Formula	Symmetry	Case	experiment	Method	Remark	Highest Γ-point phonon frequency [1/cm]
RhCoAl2	Fm-3m, #225	-	-	PET-OMAD-S (machine-learned potential)	without LO-TO splitting	344
Ca3SnF2	Cmcm, #63	-	-	r2SCAN meta-GGA	without LO-TO splitting	407
BaMgAsH	P4/nmm, #129	-	-	r2SCAN meta-GGA	without LO-TO splitting	826
rutile-type ZrO2	P4_2/mnm, #136	P = 4 GPa	ZrO2 (monoclinic, P21/c) at ambient pressure: highest zone-centre phonon 753 cm⁻¹ (powder, Raman spectroscopy)	PET-OMat-S (machine-learned potential)	without LO-TO splitting	769
CsY2TlSe4	P-6m2, #187	-	-	DFT (PBEsol)	without LO-TO splitting	224
Ca3YLu2Ir6	Cmmm, #65	-	-	HSE06 hybrid DFT	without LO-TO splitting	258
NiAg7	Fm-3m, #225	-	-	DFT (PBEsol)	without LO-TO splitting	204
ZnPt5	C2/m	-	-	DFT (PBEsol)	without LO-TO splitting	201
Rb2Na2MgZn3As4	Fmm2, #42	P = 1.5 GPa	-	DFT (PBEsol)	without LO-TO splitting	306
Na2AuCl	Fm-3m	-	-	DFT-LDA	without LO-TO splitting	161
KICl2	R-3m, #166	-	-	HSE06 hybrid DFT	without LO-TO splitting	267
Cu3AgCl4	I-42m, #121	(001) in-plane biaxial strain of +1.6%	-	HSE06 hybrid DFT	without LO-TO splitting	223
InGa2Al2P5	Imm2, #44	-	-	DFT (PBEsol)	without LO-TO splitting	446
RbAg3Se2	P-3m1, #164	-	-	DFT (PBEsol)	without LO-TO splitting	271
BNbO4	I-4, #82	-	-	vdW-DF3-opt1	without LO-TO splitting	1090
PbCd2Se3	Imm2, #44	with the lattice vectors of PbCd2S3	-	DFT (PBEsol)	without LO-TO splitting	225
Cd3Ga2	P-3m1, #164	-	-	HSE06 hybrid DFT	without LO-TO splitting	137
chalcopyrite CuGaSe2	-	(100) in-plane biaxial strain of +0.5%	unstrained CuGaSe2 (chalcopyrite, I-42d): highest zone-centre phonon 273 cm⁻¹ (single crystal, E mode, Raman)	r2SCAN meta-GGA	without LO-TO splitting	244
BeHg2Zn2Te5	R3m	-	-	DFT (PBEsol)	without LO-TO splitting	467
LiLuNiSn	F-43m, #216	(001) in-plane biaxial strain of +1%	-	DFT-LDA	without LO-TO splitting	387
LaFeF6	Fm-3m, #225	(110) in-plane biaxial strain of -0.8%	-	CAM-B3LYP	without LO-TO splitting	626
Ge3Ga3Sb3SeS2	P31m, #157	uniaxial strain ∥ [11-20]: +2%, transverse dimensions constant	-	rVV10	without LO-TO splitting	262
CsNa2ScP2O8	P-3m1	-	-	r2SCAN meta-GGA	without LO-TO splitting	1175
Pb4STe3	C2/m, #12	ε_[010] = -1.5%, uniaxial	-	r2SCAN meta-GGA	without LO-TO splitting	158